Simulation summary

At the MACE-MPA-0+D3(BJ) (machine-learned potential) level, Ga$_{4}$TeSe$_{2}$S (No. 156) (P3m1 order with 0% unlike pairs) shows an energy relative to the P3m1 order with 25% unlike pairs of 4.405 meV/atom.
At the PBE level, the calcium silicide CaSi (No. 225) shows a volume of 27.8 Å³ per atom. When CaSi (Cmcm) is measured, the volume is 24.22 Å³/atom (diffraction).
At the MACE-MPA-0 (machine-learned potential) level, a nanosheet of ordered W$_{0.5}$Mo$_{0.5}$Te$_{2}$ shows a lowest optical phonon at the zone centre (negative if imaginary) of 67.49 cm⁻¹.
According to PBEsol, gamma-TiCu (P4/nmm) has a lattice constant a of 3.077 Å, a lattice constant c of 5.842 Å, a density of 6.691 g/cm³ and a mean distance to the nearest neighbour of 2.565 Å. Experimentally, it has a = 3.107, c = 5.919 Å (γ, B11). Experimentally, TiCu (amorphous) has a density of 6.25 g/cm³.